Computed values

Compound & Space group & Method & Volume [Å³ per atom] & measured \\
\hline
Ca3GaN3 & C2/m & r²SCAN & 14.8 & - \\
PdPt$_{4}$ & #87 & r²SCAN & 15.2 & - \\
SrGa$_{2}$O$_{4}$ & #62 & r²SCAN & 11.0 & SrGa2O4 (P21/c): volume 14.42 Å³/atom (diffraction) \\
In$_{4}$SbTe$_{3}$ & #221 & r²SCAN+rVV10 & 29.0 & - \\